DFT results

ScHfTaO6 in P42nm, uniaxial [100] strain of +1.5% | GW (G0W0 from r2SCAN) | computed energy gap: 5.2 eV
Ga3AlN3As in P3m1 | DFT-LDA | computed energy gap: 0.0 eV
GaTe in R-3m, uniaxial [11-20] strain of -1.5% | rVV10 | computed energy gap: 0.0 eV; vs experiment: unstrained GaTe (layered, C2/m): band gap = 1.66 eV (300 K)
Mg5Cu in P-62m | HSE | computed energy gap: 0.0 eV
ordered Sn0.5Ge3.5C in I-4m2, +2% biaxial strain in (100), no Poisson relaxation | HSE | computed energy gap: 0.0 eV
InSn in Fddd | HSE | computed energy gap: 0.0 eV; vs experiment: InSn (phase not stated): band gap = 0 eV (a metal, no gap)
Co2AlSi2 in P-3m1, +3% biaxial strain in (0001), no Poisson relaxation | HSE | computed energy gap: 0.0 eV
RuAl in P4mm | HSE | computed energy gap: 0.0 eV; vs experiment: RuAl (Pm-3m): band gap = 0 eV (metallic, no gap)